Computed values

Task: estimate the GGA-PBEsol result for the In-Ag-Zn compound In2AgZn (No. 6).
Answer: density 8.250 g/cm3, nearest-neighbor distance averaged over all atoms 2.716 Å, cell parameter a 3.702 Å, b 4.318 Å, c-axis length 5.380 Å and conventional unit cell angle β 109.4 °

Task: estimate the PET-OMat-S (machine-learned potential) result for the Ni-Al-Ga compound Ni2AlGa (No. 123) (remark: without LO-TO splitting).
Answer: highest phonon wavenumber at q = 0 (without LO–TO splitting) 312 cm⁻¹

Q: What does r²SCAN give for Sr3SeTe2 (No. 164)?
A: The single-crystal elastic constant C13 is 25.72 GPa, the single-crystal elastic constant C33 is 62.01 GPa, the single-crystal elastic constant C44 is 31.51 GPa, the ν (Hill average) is 0.234, the longitudinal sound velocity vl (polycrystalline) is 3.884 km/s and the S-wave velocity of the polycrystalline material is 2.289 km/s.

Task: estimate the r²SCAN result for ilmenite-type ZnGeO3 (R-3) (-2.4% biaxial strain in the (0001) plane).
Answer: static k value 12.8

Task: estimate the GGA-PBEsol result for Er2ScInO (erbium scandium indium oxide) (No. 123) (remark: doubtful).
Answer: DOS near EF (about ±0.2 eV) 2.161 states/eV per atom

Task: estimate the r²SCAN result for GaAl5P5As (No. 8) (-2% biaxial strain in the (001) plane).
Answer: static k value 9.8

Task: estimate the HSE result for NaBaAgGeSe4 (No. 82).
Answer: computed bandgap energy 1.97 eV

Q: What does GGA-PBEsol give for K2CdZrO4 (I-4)?
A: The conduction-band effective mass is 0.57 m_0.

Task: estimate the GGA-PBEsol result for In2AlGaAs2Sb2 (No. 6) (+3% biaxial strain in the (001) plane, other dimensions held).
Answer: lowest zone-centre optic mode frequency (negative when imaginary) 43.77 cm⁻¹

Q: What does SCAN+rVV10 give for Li2Ba2PAs (P-6m2)?
A: The atomic volume is 26.1 Å³/atom.

Q: What does SevenNet-0 (machine-learned potential) give for ScLiO2 (scandium lithium oxide) (No. 166)?
A: The ΔEf is -2.87 eV/atom.

Task: estimate the MACE-MPA-0 (machine-learned potential) result for YW2B6 (P6/mmm).
Answer: single-crystal elastic constant C44 152.1 GPa, ν (Hill average) 0.215, longitudinal sound velocity vl (polycrystalline) 6.722 km/s, S-wave velocity of the polycrystalline material 4.049 km/s and elastic Debye temperature θD 628.3 K

Task: estimate the GGA-PBEsol result for CaMgAgAlS4 (I-4).
Answer: atomic volume 23.3 Å³/atom

Task: estimate the r²SCAN result for AgHgSc2Au4Si4 (Imm2).
Answer: mean separation ⟨d⟩ between silver and its 14 closest neighbors 3.150 Å

Q: What does PBEsol+D3(BJ) give for Zn6SeTe5 (No. 146)?
A: The hole effective mass mh* harmonically averaged over directions is 0.215 m_0.

Q: What does EAM (force field) give for the Pd-Au compound Pd3Au (No. 139) (-1.5% biaxial strain in the (100) plane) (remark: without LO-TO splitting)?
A: The highest phonon wavenumber at q = 0 (without LO–TO splitting) is 195 cm⁻¹.

Task: estimate the GGA-PBEsol result for K2CdBr2Cl2 (No. 12) (-1.5% biaxial strain in the (001) plane).
Answer: total energy per atom referenced to zero strain 0.971 meV/atom and direction-averaged in-plane stress σip (positive for tension) -0.351 GPa

Q: What does r²SCAN give for Rb2PdH6 (rubidium palladium hydride) (No. 225) (-1.6% uniaxial strain along [110])?
A: The total energy per atom referenced to zero strain is 0.273 meV/atom and the axial stress under uniaxial loading (tensile positive) is -0.320 GPa.

Task: estimate the GGA-PBEsol result for Ti5Te (titanium telluride) (No. 65) (at 4 GPa) (remark: doubtful).
Answer: cell parameter a 3.981 Å, b 12.87 Å, c-axis length 3.881 Å, shortest bond length from Ti to its first coordination sphere 2.780 Å and distance from titanium to the furthest atom in its first coordination sphere 2.973 Å

Q: What does r²SCAN give for PbMg2ZnSeTe3 (Amm2) (on the lattice of HgMg2ZnSeTe3) (remark: without LO-TO splitting)?
A: The highest phonon wavenumber at q = 0 (without LO–TO splitting) is 296 cm⁻¹.

Task: estimate the r²SCAN result for ilmenite-type zinc metastannate.
Answer: cell parameter a 5.299 Å, c-axis length 14.06 Å, density 6.762 g/cm3, nearest-neighbor distance averaged over all atoms 2.030 Å and mean separation ⟨d⟩ between tin and its 6 closest neighbors 2.078 Å
As measured, it has a = 5.284, c = 14.091 Å (ilmenite, powder X-ray diffraction).

Task: estimate the SevenNet-0 (machine-learned potential) result for KNa2TlBrCl3 (No. 6) (+3% biaxial strain in the (001) plane) (remark: without LO-TO splitting).
Answer: highest phonon wavenumber at q = 0 (without LO–TO splitting) 147 cm⁻¹

Task: estimate the GGA-PBEsol result for the Nb-Fe-Sn compound Nb2Fe3Sn2 (No. 160) (remark: without LO-TO splitting).
Answer: highest phonon wavenumber at q = 0 (without LO–TO splitting) 288 cm⁻¹

Task: estimate the WC result for TaNb3C4 (I4/mmm) (remark: doubtful: it includes the strain energy of another functional's geometry).
Answer: ΔEf -0.66 eV/atom

Q: What does rev-vdW-DF2 give for 1T-PtS2 (P-3m1) (remark: without LO-TO splitting)?
A: The highest phonon wavenumber at q = 0 (without LO–TO splitting) is 333 cm⁻¹.
As measured, PtS2 (P-3m1) has a highest zone-centre phonon of 343 cm⁻¹ (film, Raman).

Q: What does r2SCAN+D3(BJ)-ATM give for Sr2SnO4 (strontium orthostannate) (No. 64)?
A: The mean electronic dielectric constant ε∞ is 3.633 and the static refractive index n(0) averaged over directions is 1.906.

Q: What does HSE12s give for the Cu-Au compound Cu2Au (No. 71)?
A: The computed bandgap energy is 0.00 eV.

Task: estimate the PET-OMat-S (machine-learned potential) result for Ag4Si (silver silicide) (No. 121).
Answer: G_VRH 22.88 GPa, Young's modulus (Voigt–Reuss–Hill average) 62.43 GPa, single-crystal elastic constant C11 84.33 GPa, single-crystal elastic constant C12 66.87 GPa, single-crystal elastic constant C13 69.48 GPa and single-crystal elastic constant C33 126.2 GPa

Task: estimate the HSE result for Ni3AgN (nickel silver nitride) (No. 221).
Answer: magnetic moment per atom 0.26 μ_B/atom

Task: estimate the HSE06+D3 result for LiYCl4 (lithium yttrium chloride) (No. 12) (+1% uniaxial strain along [010]).
Answer: cell parameter a 13.67 Å, b 3.951 Å, c-axis length 6.580 Å, density 2.537 g/cm3, nearest-neighbor distance averaged over all atoms 2.612 Å and shortest bond length from Li to its first coordination sphere 2.612 Å

Task: estimate the PBEsol+D3(BJ) result for BaLuO6I (P312) (+3% biaxial strain in the (0001) plane).
Answer: atomic volume 16.7 Å³/atom

Q: What does GGA-PBEsol give for Sr3Ga2O6 (I4/mmm)?
A: The atomic volume is 13.5 Å³/atom.